Within r2SCAN, Na4GaI2Cl3 (space group Cm) is found to have a calculated electronic band gap of 3.73 eV.
SnCd₃SSe₃ (space group R3m) was studied in PET-OMat-S (machine-learned potential), where its mean atomic volume equals 24.0 Å³ per atom.
Within PBEsol+D3(BJ), CuInSn (space group R-3m) (remark: doubtful: it includes the strain energy of another functional's geometry) is found to have a formation enthalpy of -0.03 eV atom⁻¹.
Within AM05, Mg3Au2Ag3 (space group P-62m) is found to have a formation enthalpy of -0.31 eV atom⁻¹.
AgH₄MoNS₄ (space group I4̄) was studied in LDA (remark: doubtful: it includes the strain energy of another functional's geometry), where its formation enthalpy equals -0.49 eV atom⁻¹.
Within WC, BaIn₂Te₄ (space group P4/nbm) is found to have a mean atomic volume of 36.6 Å³ per atom.
Within LDA, TaTiRu₄Rh₂ (space group P4/mmm) is found to have a density of electronic states g(E) within roughly 0.2 eV on either side of the Fermi level of 1.022 states/eV per atom.
Within r2SCAN+rVV10, Li2Bi2O2SSe (space group P4mm) (remark: without LO-TO splitting) is found to have a highest Γ-point phonon frequency of 496 cm⁻¹.
Within PBEsol, Heusler NbCo₂Al (space group Fm3̄m) is found to have a mean atomic volume of 12.8 Å³ per atom.
Mn9Co2Pt (space group P-3m1) was studied in HSE06, where its calculated electronic band gap equals 0.00 eV.
Within evGW@r2SCAN, SrZnAl₂O₅ (space group C2) is found to have a calculated minimum vertical band gap of 6.080 eV.
Within r2SCAN+SOC, BaCaCu₂Ag₂ (space group P3̄m1) is found to have a calculated electronic band gap of 0.00 eV.
Within r2SCAN, TiPdIn (space group P6₃/mmc) is found to have a formation enthalpy of -0.50 eV atom⁻¹.
Within PET-OMAD-S (machine-learned potential), Ta₃VPt₄ (space group I4/mmm) is found to have a bulk elastic modulus of 264 GPa.
KSbS2 (space group C2/c) (-1.5% uniaxial strain along [010]) was studied in PBEsol, where its calculated minimum vertical band gap equals 1.448 eV. Measurements on unstrained KSbS2 (C2/c) find a band gap of 1.67 eV (polycrystal, 300 K, database entry flagged as not calculated).
Ca₃As₂P (space group P6̄2m) was studied in SevenNet-0 (machine-learned potential), where its formation enthalpy equals -1.10 eV atom⁻¹.
HfZr2S3Se3 (space group P3m1) was studied in rVV10, where its electron effective mass equals 0.60 m₀.
Within PBEsol, In₂GaAuO₆ (space group P1̄) (at the lattice parameters of ScIn₂AuO₆) is found to have a lowest ω_opt(Γ) (< 0 if imaginary) of 65.05 cm⁻¹, a mean electronic dielectric constant ε∞ of 6.357 and an orientationally averaged refractive index in the long-wavelength limit of 2.521.
Within TPSS, L21 MnPd₂In (at 5 gigapascals) is found to have a mean atomic volume of 15.5 Å³ per atom.
Within LDA, Ir₂B₃ (space group P6₃/mmc) is found to have a density of electronic states g(E) within roughly 0.2 eV on either side of the Fermi level of 0.231 states/eV per atom.
Within PBEsol, Cu₂ZnSiS₂Te₂ (space group C2) (remark: doubtful) is found to have a mean electronic dielectric constant ε∞ of 10.56 and an orientationally averaged refractive index in the long-wavelength limit of 3.250.
BeHgS₂ (space group I4̄2d) was studied in r2SCAN, where its formation enthalpy equals -0.71 eV atom⁻¹.
Hg₃SSe₂ (space group Cc) was studied in MACE-MPA-0 (machine-learned potential), where its bulk elastic modulus equals 42 GPa.
Within HSE06, NiAgCu₂ (space group I4̄m2) is found to have a calculated electronic band gap of 0.00 eV.